[r²SCAN] SrPdO3 in Cmcm: volume = 12.3 Å³ per atom
[PET-OMat-S (machine-learned potential)] GdPd2Ga3 in P6/mmm, No. 191: volume = 18.1 Å³ per atom
[r²SCAN] Ti2Co3NiGe4 in C222, No. 21: volume = 13.7 Å³ per atom
[PET-OMat-S (machine-learned potential)] CuCoTiSe4 in Imma: volume = 19.6 Å³ per atom
[MS-B86bl] HfZrO in Cmmm, No. 65: volume = 15.7 Å³ per atom
[HSE06] YLu5Ru4Ni2 in I4/mmm, No. 139: volume = 18.4 Å³ per atom
[r²SCAN] Co3Al in I4/mmm: volume = 11.3 Å³ per atom
[r2SCAN+D3(BJ)] PNF2 in Cmc2_1, No. 36: volume = 13.4 Å³ per atom; vs measured: volume 14.20 Å³/atom (diffraction)
[GGA-PBEsol] ScIn3Ga2Al4N10 in C2, No. 5 (remark: doubtful: it relaxed to a cell whose proportions differ from the given one's by over 8%): volume = 12.4 Å³ per atom
[GGA-PBEsol] Cu2ZnGeS4 in Fmm2, No. 42: volume = 18.3 Å³ per atom
[MACE-MPA-0 (machine-learned potential)] TaRu in P4/mmm, No. 123: volume = 16.0 Å³ per atom; vs measured: volume 15.79 Å³/atom (diffraction)
[PET-OMAD-S (machine-learned potential)] NbP2 in C2/m, No. 12: volume = 15.6 Å³ per atom